Task: estimate the GGA-PBE result for Bi2FeO6Sc (R3, rhombohedral) ((0001) plane strained biaxially by +2%).
Answer: largest local spin magnetic moment μ_spin 3.925 μ_B, ΔE vs. the undeformed cell 7.985 meV atom⁻¹ and ⟨σ_∥⟩ (tension positive) 4.759 GPa

Q: What does DFT-LDA give for Cr2N5W3 (P-6m2, hexagonal) (remark: doubtful)?
A: The largest local spin magnetic moment μ_spin is 0.010 μ_B and the spin polarisation of the electronic states near the Fermi level is 8.64 %.

Task: estimate the r²SCAN result for Li2Cu3MnF8 (R-3m).
Answer: largest local spin magnetic moment μ_spin 4.610 μ_B

Task: estimate the GGA-PBE result for Cr2Ga6Zr3 (Pmmn, orthorhombic).
Answer: largest local spin magnetic moment μ_spin 0.000 μ_B

Measurements on unstrained CrLiS2 (P-3m1) find an ordered moment of 2.26 μB (powder, for Cr, neutron diffraction).
Task: estimate the r²SCAN result for CrLiS2 (C2/m, monoclinic) ((001) plane strained biaxially by -0.8%).
Answer: largest local spin magnetic moment μ_spin 2.859 μ_B

Task: estimate the PBE+U result for BaIn4MnO8 (Imm2, orthorhombic).
Answer: largest local spin magnetic moment μ_spin 4.660 μ_B

Q: What does PBE+U give for AgCrCsO3 (C2/c, monoclinic)?
A: The largest local spin magnetic moment μ_spin is 2.100 μ_B.

Q: What does PBE+U give for In6Mn2PtO8 (Fm-3m)?
A: The largest local spin magnetic moment μ_spin is 4.550 μ_B.

Task: estimate the r²SCAN+rVV10 result for a freestanding sheet of VOBr (vanadium(III) oxide bromide) (in the TiOBr lattice).
Answer: largest local spin magnetic moment μ_spin 1.881 μ_B

Q: What does r²SCAN give for AlFe3In2O9 (Cmcm, orthorhombic)?
A: The largest local spin magnetic moment μ_spin is 4.020 μ_B.

Q: What does r²SCAN give for a freestanding sheet of VTe2 (vanadium(IV) telluride)?
A: The largest local spin magnetic moment μ_spin is 1.212 μ_B.

Q: What does r²SCAN give for LiO8V3Zn2 (C2/m, monoclinic)?
A: The largest local spin magnetic moment μ_spin is 1.660 μ_B.

Q: What does DFT-LDA give for ZnMn2O4 (zinc manganese oxide) (Imma, orthorhombic) ((001) plane strained biaxially by -0.5%)?
A: The largest local spin magnetic moment μ_spin is 4.470 μ_B.

Q: What does PBE+U give for CsCoSiO4 (Pna21)?
A: The largest local spin magnetic moment μ_spin is 3.050 μ_B.

Q: What does GGA-PBE give for Cr4LaSi2 (Pnnm, orthorhombic)?
A: The largest local spin magnetic moment μ_spin is 0.000 μ_B.

Q: What does GGA-PBEsol give for inverse trirutile Mn2O6Te (P4_2/mnm, tetragonal) (-2% axial strain in the [110] direction)?
A: The largest local spin magnetic moment μ_spin is 2.911 μ_B, the ΔE vs. the undeformed cell is 4.671 meV atom⁻¹ and the uniaxial stress σ (positive in tension) is -6.879 GPa.

Experimentally, unstrained Cr2S3 (β, R-3) has an ordered moment of 1.72 μB (for Cr, 4.2 K, Cr I site).
Q: What does GGA-PBEsol give for Cr2S3 (dichromium trisulfide) (R-3, rhombohedral) (in the Cr2Se3 lattice)?
A: The largest local spin magnetic moment μ_spin is 3.150 μ_B.

Task: estimate the PBE+U result for AgCrF6Rb2 (Fm-3m, cubic).
Answer: largest local spin magnetic moment μ_spin 2.930 μ_B

Q: What does r²SCAN give for Ba3CaO12V4 (Pmmm, orthorhombic)?
A: The largest local spin magnetic moment μ_spin is 1.240 μ_B.

Task: estimate the LDA+U result for Ca3MnO4 (C2/m, monoclinic).
Answer: largest local spin magnetic moment μ_spin 4.576 μ_B

Task: estimate the r²SCAN result for CaF5Mn (C2/c, monoclinic).
Answer: largest local spin magnetic moment μ_spin 3.730 μ_B

Task: estimate the r²SCAN result for MnO5Se (C2/c, monoclinic).
Answer: largest local spin magnetic moment μ_spin 3.160 μ_B

Task: estimate the r²SCAN+rVV10 result for NaV2O5 (Pmmn) (started as Pmmn).
Answer: largest local spin magnetic moment μ_spin 0.579 μ_B

Task: estimate the PBE+U result for Co3F2Nb4O12 (R-3m, rhombohedral).
Answer: largest local spin magnetic moment μ_spin 2.790 μ_B

Q: What does r²SCAN give for Ba3Cr2IrO9 (P6_3/mmc, hexagonal)?
A: The largest local spin magnetic moment μ_spin is 2.600 μ_B.

Task: estimate the PBE+U result for AlBiFe2O6 (R3, rhombohedral) (in the TiBiFe2O6 lattice).
Answer: largest local spin magnetic moment μ_spin 4.121 μ_B

Task: estimate the GGA-PBE result for Ga12Mg5Mn12 (I-43m, cubic).
Answer: largest local spin magnetic moment μ_spin 3.130 μ_B

Experiment gives CrLiO6Si2 (P21/c) an ordered moment of 2.06 μB (for Cr, by neutron diffraction).
Q: What does r²SCAN give for CrLiO6Si2 pyroxene (C2/c, monoclinic)?
A: The largest local spin magnetic moment μ_spin is 2.880 μ_B.

Task: estimate the PBE+U result for AuCdEu (Pnma, orthorhombic).
Answer: largest local spin magnetic moment μ_spin 6.750 μ_B

Task: estimate the PBE+U result for LiBaMnF6 (Cc).
Answer: largest local spin magnetic moment μ_spin 3.820 μ_B

Q: What does GGA-PBE give for a freestanding sheet of Se8VWZr2 (biaxial strain ε_∥ = +1.2%) (remark: not the ground state; doubtful)?
A: The largest local spin magnetic moment μ_spin is 1.602 μ_B.

Task: estimate the r²SCAN result for Cu2CoSiS4 (I-42m) (+0.8% biaxial strain in the (001) plane).
Answer: largest local spin magnetic moment μ_spin 2.358 μ_B, ΔE vs. the undeformed cell 0.650 meV atom⁻¹ and ⟨σ_∥⟩ (tension positive) 0.893 GPa